{"compound": "CrNi2Rh", "space_group": "P4/mmm", "method": "revTPSS", "net moment [μB per atom]": 0.35}
{"compound": "Ru2CoSb", "space_group": "Fm-3m, #225", "method": "v2-sregTM", "net moment [μB per atom]": 0.51}
{"compound": "Ag3CrF7", "space_group": "Cm", "system": "on the lattice of Ag3TiF7", "method": "DFT-r2SCAN", "net moment [μB per atom]": 0.18}
{"compound": "Pt7MnSi2", "space_group": "I4/mmm, #139", "method": "SCAN", "net moment [μB per atom]": 0.45}
{"compound": "AlPdPtMn", "space_group": "F-43m, #216", "system": "P = 4 GPa", "method": "DFT-PBEsol", "net moment [μB per atom]": 1.01}
{"compound": "V3Ti2Se7Te3", "space_group": "P3m1", "method": "vdW-DF2", "net moment [μB per atom]": 0.21}
{"compound": "EuSe2", "space_group": "P4/nmm, #129", "method": "DFT-PBEsol", "net moment [μB per atom]": 2.11, "observed": "EuSe2 (tetragonal, I4/mcm): saturation moment per atom 2.333 μB (single crystal, in a saturating field, 2 K, isothermal magnetisation)"}
{"compound": "Ti2Cr6C4AsP3", "space_group": "Cm", "method": "HSE12s", "net moment [μB per atom]": 0.98}
{"compound": "CuFeSi", "space_group": "Cmcm, #63", "system": "P = 8 GPa", "method": "DFT-HSE06", "net moment [μB per atom]": 0.00}
{"compound": "DyCsS2", "space_group": "R-3m, #166", "method": "DFT-HSE06", "net moment [μB per atom]": 1.25}
{"compound": "Zn3Ni4Fe", "space_group": "P4/mmm, #123", "system": "under biaxial strain of -1% in the (001) plane", "method": "DFT-r2SCAN", "net moment [μB per atom]": 0.47}
{"compound": "CrMn2GeS6", "space_group": "R3, #146", "system": "+3% uniaxial strain parallel to [0001]", "method": "HISS", "net moment [μB per atom]": 1.07}
{"compound": "NiPd2Fe", "space_group": "P2/m, #10", "method": "vdW-DF-C09", "net moment [μB per atom]": 1.08}
{"compound": "Cr2MgCl6", "space_group": "C2/m, #12", "method": "r²SCAN+rVV10", "net moment [μB per atom]": 0.89}
{"compound": "rutile VO2", "space_group": "P42/mnm", "method": "HSEsol", "net moment [μB per atom]": 0.33}
{"compound": "CrNbZn4", "space_group": "F-43m", "method": "TASK", "net moment [μB per atom]": 0.17}
{"compound": "In2CoFe4", "space_group": "R-3m, #166", "method": "DFT-r2SCAN", "net moment [μB per atom]": 1.63}
{"compound": "Pr2GeBr2", "space_group": "P-3m1, #164", "method": "r²SCAN+D3(BJ)", "net moment [μB per atom]": 0.89}
{"compound": "Pr2MnIr2", "space_group": "C2/m", "method": "DFT-PBEsol", "net moment [μB per atom]": 0.79}
{"compound": "NdBi2O4Cl", "space_group": "P4/mmm", "method": "DFT-HSE06", "net moment [μB per atom]": 0.38}
{"compound": "Ni9PtFe2", "space_group": "P4/mmm, #123", "method": "DFT-PBEsol", "net moment [μB per atom]": 0.93}
{"compound": "AlFeRu2", "space_group": "Fm-3m, #225", "system": "under biaxial strain of -1.6% in the (110) plane", "method": "TM", "remark": "not the ground state", "net moment [μB per atom]": 0.77}
{"compound": "FeCs3O4", "space_group": "I4/mmm, #139", "method": "LAK", "net moment [μB per atom]": 0.63}
{"compound": "NiMg4O5", "space_group": "C2/m, #12", "system": "ferromagnetic alignment", "method": "WC", "net moment [μB per atom]": 0.20}
{"compound": "Cr2NbZrGe2", "space_group": "P4mm, #99", "method": "LDA+SOC", "net moment [μB per atom]": 0.10}
{"compound": "Ga2ZnGd9", "space_group": "Cmmm, #65", "method": "DFT-PBEsol", "net moment [μB per atom]": 5.60}
{"compound": "MnSe2", "space_group": "P-3m1, #164", "system": "ferromagnetic alignment", "method": "r²SCAN+rVV10", "net moment [μB per atom]": 1.02, "observed": "MnSe2 (P-3m1): saturation moment per atom 1.3 μB (monolayer, film, approximate, MBE-grown on GaSe-seeded GaAs)"}
{"compound": "BiNiPd6", "space_group": "P4/mmm, #123", "system": "+1% uniaxial strain parallel to [001]", "method": "DFT-HSE06", "net moment [μB per atom]": 0.28}
{"compound": "Ruddlesden–Popper V2Sr3O7", "system": "P = 3 GPa", "method": "DFT-PBEsol", "net moment [μB per atom]": 0.00}
{"compound": "Ru5AgCo4", "space_group": "P4/mmm, #123", "system": "-1% uniaxial strain parallel to [100]", "method": "DFT-HSE06", "remark": "doubtful", "net moment [μB per atom]": 1.69}
{"compound": "CuMn2Al3", "space_group": "P4/mmm", "method": "WC", "net moment [μB per atom]": 0.70}
{"compound": "MnMo2", "space_group": "I4/mmm, #139", "system": "cell parameters taken from Nb2Mn", "method": "DFT-r2SCAN", "net moment [μB per atom]": 0.85}